Calculations on marcasite FeTe2 in Pnnm with HSE06 yield a high-frequency dielectric constant of 14.2, an index of refraction of 3.77, an optical anisotropy Δn of 0.617, a below-bandgap Fresnel reflectance of 0.337 and an electronic polarisability of 12.4 Å³ per formula unit.

With PBEsol+U, we obtain for AlRuO4 in P21/c, no. 14 a high-frequency dielectric constant of 11.8, an ionic contribution to the dielectric constant of 13.1, an index of refraction of 3.44, an optical anisotropy Δn of 0.586, a below-bandgap Fresnel reflectance of 0.302 and an electronic polarisability of 11.0 Å³ per formula unit.

Calculations on BiGa2Al(BO3)4 in C2, no. 5 with HSE06 yield a high-frequency dielectric constant of 3.51, an index of refraction of 1.87, an optical anisotropy Δn of 0.094, a below-bandgap Fresnel reflectance of 0.093 and an electronic polarisability of 20.8 Å³ per formula unit.

Calculations on Sr3ZnCoO6 in C2/c, no. 15 with r2SCAN+U and PBEsol+U yield a high-frequency dielectric constant of 5.39, an ionic contribution to the dielectric constant of 8.84, an index of refraction of 2.32, an optical anisotropy Δn of 0.234, a below-bandgap Fresnel reflectance of 0.158 and an electronic polarisability of 20.1 Å³ per formula unit.

Calculations on Fe9O10 in P-1, no. 2 with r2SCAN+U and HSE06 yield a high-frequency dielectric constant of 5.72, an ionic contribution to the dielectric constant of 11.7, an index of refraction of 2.39, an optical anisotropy Δn of 0.308, a below-bandgap Fresnel reflectance of 0.168 and an electronic polarisability of 28.9 Å³ per formula unit.

With HSE06, we obtain for AgCuAl2Te4 in I-42m, no. 121 a high-frequency dielectric constant of 7.56, an index of refraction of 2.75, an optical anisotropy Δn of 0.043, a below-bandgap Fresnel reflectance of 0.218 and an electronic polarisability of 37.4 Å³ per formula unit.

Calculations on argentojarosite (AgFe3(SO4)2(OH)6) with r2SCAN+U and HSE06 yield a high-frequency dielectric constant of 3.29, an ionic contribution to the dielectric constant of 7.16, an index of refraction of 1.81, an optical anisotropy Δn of 0.074, a below-bandgap Fresnel reflectance of 0.084 and an electronic polarisability of 26.7 Å³ per formula unit. In experiments on it, the refractive index is 1.8895 (argentojarosite, at 589 nm).

With r2SCAN, we obtain for Sr4PdTi3O12 in P-1, no. 2 a high-frequency dielectric constant of 6.61, an ionic contribution to the dielectric constant of 231, an index of refraction of 2.57, an optical anisotropy Δn of 0.035, a below-bandgap Fresnel reflectance of 0.194 and an electronic polarisability of 37.1 Å³ per formula unit.

With r2SCAN, we obtain for κ-Ga2O3 in Pna21 a high-frequency dielectric constant of 3.88, an ionic contribution to the dielectric constant of 13.3, an index of refraction of 1.97, an optical anisotropy Δn of 0.026, a below-bandgap Fresnel reflectance of 0.107 and an electronic polarisability of 5.94 Å³ per formula unit. As measured, Ga2O3 (Pna21) has a refractive index of 1.94 (film, 185 nm, at 633 nm, spectroscopic ellipsometry). As measured, Ga2O3 (β, C2/m) has an electronic permittivity of 3.57.

With HSE06, we obtain for TlDyS2 in R-3m, no. 166 a high-frequency dielectric constant of 6.41, an index of refraction of 2.53, an optical anisotropy Δn of 0.118, a below-bandgap Fresnel reflectance of 0.188 and an electronic polarisability of 15.7 Å³ per formula unit.

With HSE06, we obtain for Bi2SeS2 in Immm, no. 71 a high-frequency dielectric constant of 14.0, an index of refraction of 3.74, an optical anisotropy Δn of 0.531, a below-bandgap Fresnel reflectance of 0.334 and an electronic polarisability of 28.6 Å³ per formula unit.

With HSE06, we obtain for Cu2GaF6 in Pnnm, no. 58 a high-frequency dielectric constant of 5.25, an index of refraction of 2.29, an optical anisotropy Δn of 1.768, a below-bandgap Fresnel reflectance of 0.154 and an electronic polarisability of 15.9 Å³ per formula unit.